formula & space group & case & observed & theory & remark & cell volume per atom [A^3/atom] \\
\hline
RhSn4 & P3121, No. 152 & at 0.5 GPa & - & r2SCAN meta-GGA & - & 23.2 \\
NiSeTe & P213 & at 5 GPa & - & r2SCAN meta-GGA & - & 18.5 \\
Sr2CoGe & R3m, No. 160 & +2% uniaxial strain along [0001] & - & PET-OMat-S (machine-learned potential) & - & 32.1 \\
Y4SiO8 & C2/m & - & - & SevenNet-l3i5 (machine-learned potential) & - & 14.1 \\
Mn8CoNi3Al4 & P-43m, No. 215 & -0.8% uniaxial strain along [110] & - & SevenNet-0 (machine-learned potential) & - & 12.0 \\
SiSn & I-4 & -1.6% biaxial strain in the (001) plane & - & HSE06 hybrid DFT & - & 26.2 \\
Hf2CS MAX phase & P63/mmc & - & - & OFR2 & - & 14.6 \\
Ni2PtAl3 & P3m1 & -1% biaxial strain in the (10-10) plane & - & EAM (force field) & - & 14.1 \\
In3Ga2BN6 & P3m1 & - & - & PET-OMAD-S (machine-learned potential) & - & 12.5 \\
Ga3Al2P4As & R3m & - & - & optPBE-vdW & - & 21.6 \\
C18H24N2O4 & P-1, No. 2 & at 1 GPa & C18H24N2O4 (P-1) at ambient pressure: volume 9.02 Å³/atom (93 K, diffraction) & r2SCAN+D3(BJ) & - & 8.0 \\
CdSe & Fm-3m, No. 225 & - & CdSe (P63mc): volume 28.05 Å³/atom (diffraction) & MACE-MPA-0 (machine-learned potential) & - & 23.7 \\
CrSn2O6 & P42/mnm & - & - & r2SCAN meta-GGA & - & 11.2 \\
Ti2TaVN2 & P4mm, No. 99 & - & - & MS1 & - & 11.9 \\
ordered ZnS0.5Se0.5 & I-42d, No. 122 & - & - & AM05 & - & 20.8 \\
MnCo5Ga4 & P4/mmm, No. 123 & - & - & DFT (PBEsol) & - & 11.4 \\
MgZn2Te3 & Imm2, No. 44 & - & - & DFT-LDA & - & 28.5 \\
Mg5Ir6Al & Immm, No. 71 & - & - & r2SCAN meta-GGA & - & 14.5 \\
URuSb2 & P4/nmm, No. 129 & - & - & HSE06 hybrid DFT & doubtful & 22.4 \\
C16H4F6N2S2 & P-1, No. 2 & - & volume 11.86 Å³/atom (93 K, diffraction) & rVV10 & - & 11.7 \\
BaSr3Pt4Te4 & C2/m & - & - & DFT (PBEsol) & - & 26.3 \\
Co2NiCu2 & C2/m & -2% uniaxial strain along [010] & - & DFT (PBEsol) & - & 10.7 \\
KIn3P2Te2 & P-4m2, No. 115 & - & - & SevenNet-l3i5 (machine-learned potential) & - & 34.9 \\
hcp Cd & - & at 4.5 GPa & Cd (P63/mmc) at ambient pressure: volume 21.59 Å³/atom (diffraction) & PET-OMAD-S (machine-learned potential) & - & 19.5 \\